DFT results

WC run on rhombohedral Cd1 Mg1 Se5 Zn3 in #160 (remark: doubtful: it includes the strain energy of another functional's geometry) finished: ΔE_f = -0.7 eV atom⁻¹
DFT-PBE run on α-quartz SiO2 in #154 finished: volume per atom = 13 Å³/atom; vs experimental value: volume 12.54 Å³/atom (diffraction)